Calculated properties

Sr2TiFeO6 (P4/mmm, #123) by PET-OMat-S (machine-learned potential) → lowest optical phonon at the zone centre (negative if imaginary) 69.05 cm⁻¹
WVSeTe3 (P3m1, #156), on the lattice of WMoSeTe3 by rev-vdW-DF2 → largest spin moment on one atom 0.792 μB
CoAu4 (P-1) by PBE → net magnetic moment 0.00 μB per atom
Sr2TiSnO6 (P4/mmm, #123), +3.38% shear strain between [001] and [100] by LDA (remark: doubtful) → mean electron effective mass 1.58 electron masses
BiRuO3 (R3c) by r2SCAN → lattice constant a 5.748 Å, lattice constant c 12.73 Å, density 9.796 g/cm³, mean distance to the nearest neighbour 2.114 Å, shortest distance from O to its first shell of neighbours 2.051 Å, longest distance from O to its first shell of neighbours 2.067 Å
TaCo2Al (P4/mmm, #123), spins alternating (100) planes by PBEsol → net magnetic moment 0.00 μB per atom [observed: TaCo2Al (L2_1, Fm-3m): saturation moment per atom = 0.375 μB]
HgZnSSe (Pmm2, #25), on the lattice of CdZnSSe by MACE-MPA-0 (machine-learned potential) → shear modulus (Hill average) 17.78 GPa, Young's modulus (Hill average) 48.27 GPa, Poisson's ratio (Hill average) 0.357, longitudinal speed of sound in a polycrystal 3.567 km/s, transverse speed of sound in a polycrystal 1.680 km/s, elastic Debye temperature 192.9 K
Ge2HfSiN4O2 (P1, #1), +1% uniaxial strain along [010] by PBE → lattice constant a 5.211 Å, lattice constant b 5.769 Å, lattice constant c 5.711 Å, density 4.814 g/cm³, mean distance to the nearest neighbour 1.770 Å, shortest distance from Ge to its first shell of neighbours 1.789 Å
TiTaSi2 (P-6m2, #187) by rev-vdW-DF2 → volume 15.4 Å³ per atom
AuAgSn3 (C2, #5), +4.5% uniaxial strain along [100] by PBEsol → density of states within about 0.2 eV of the Fermi level 0.385 states/eV per atom, energy relative to the unstrained cell 4.221 meV/atom, uniaxial stress, positive in tension 1.022 GPa
CsYZn8 (C2/m, #12) by PBE → volume 25.3 Å³ per atom
Co6Cu (P-3m1, #164) by PBEsol → density of states within about 0.4 eV of the Fermi level 0.921 states/eV per atom, spin polarisation near the Fermi level -48.76 %, largest spin moment on one atom 1.586 μB
LiAg2Al (P4/mmm, #123), +1.5% biaxial strain in the (001) plane by BLYP → density of states within about 0.2 eV of the Fermi level 0.291 states/eV per atom, mean Fermi velocity 11.07 10⁵ m/s, mean in-plane stress, positive in tension 1.273 GPa
BaGeZr2O6 (Pmm2, #25) by PBE (remark: doubtful) → hole mass (harmonic mean over directions) 3.972 m_e
nickelskutterudite (NiAs3) (Im-3) by revPBE → formation energy -0.18 eV per atom
TiSi (Cmmm, #65) by PBEsol → longest distance from Si to its first shell of neighbours 2.803 Å
TaSiGe2 (P-4m2, #115) by PBEsol → density of states within about 0.2 eV of the Fermi level 0.755 states/eV per atom
ordered Sn0.25Si0.75C (P-43m, #215), +0.5% uniaxial strain along [111] by PET-MAD-S 1.6 (machine-learned potential) (remark: without LO-TO splitting) → highest zone-center phonon frequency 828 cm⁻¹
ZrHfTi2O8 (P-1, #2), -2% biaxial strain in the (001) plane by PBE → longest distance from Ti to its first shell of neighbours 2.006 Å, strain normal to the (001) plane 1.540 %
AuMnSb (P4/nmm, #129) by PBEsol → density of states within about 0.2 eV of the Fermi level 0.547 states/eV per atom, spin polarisation near the Fermi level -14.06 %, largest spin moment on one atom 3.344 μB [observed: AuMnSb (F-43m): ordered moment = 4.2 μB (for Mn)]
ordered InSe0.5S0.5, 2D sheet, +4% uniaxial strain in its plane, at right angles to a shortest lattice vector by PBEsol → transverse strain in the plane -0.989 %
Hf3S4Se2 (P3m1, #156) by HSE06@PBE → computed band gap 1.31 eV
CsCl-type CsI (Pm-3m), at 4 GPa by r2SCAN (remark: doubtful) → hole mass (harmonic mean over directions) 0.731 m_e
CSi3O8 (R3m, #160) by PBE0@PBE → computed smallest direct gap 7.798 eV